Computed values

With r2SCAN meta-GGA, we obtain for YCo4Si (No. 65) a magnetic moment per atom of 0.00 μ_B/atom. Experimentally, YCo4Si (hexagonal CaCu5-type, P6/mmm) has a saturation moment per atom of 0.4483 μB (powder, 5 K, SQUID magnetisation).
With r2SCAN+rVV10, we obtain for PbSnTe2 (No. 166) a magnetic moment per atom of 0.00 μ_B/atom.
Calculations on ZnO (No. 136) with r2SCAN+rVV10 yield a magnetic moment per atom of 0.00 μ_B/atom. Experiment gives ZnO (P63mc) a saturation moment per atom of 0.0045 μB (298 K, defect-induced magnetism, 480 nm thick film, maximum versus thickness; bulk is diamagnetic, SQUID magnetometry).
Calculations on MoH2F8 (No. 5) with r2SCAN+rVV10 yield a magnetic moment per atom of 0.00 μ_B/atom.
With r2SCAN+rVV10, we obtain for CaSn2Se4F2 (No. 166) a magnetic moment per atom of 0.00 μ_B/atom.
Calculations on Cs8AuTl5In6 (No. 167) with r2SCAN+rVV10 yield a magnetic moment per atom of 0.00 μ_B/atom.
Calculations on CuNi3O4 (No. 65) with HSE06 hybrid DFT (remark: the magnetic order is undecided) yield a magnetic moment per atom of 0.00 μ_B/atom.
Calculations on Mg2Fe2O5 (P-3m1) with r2SCAN meta-GGA yield a magnetic moment per atom of 0.00 μ_B/atom.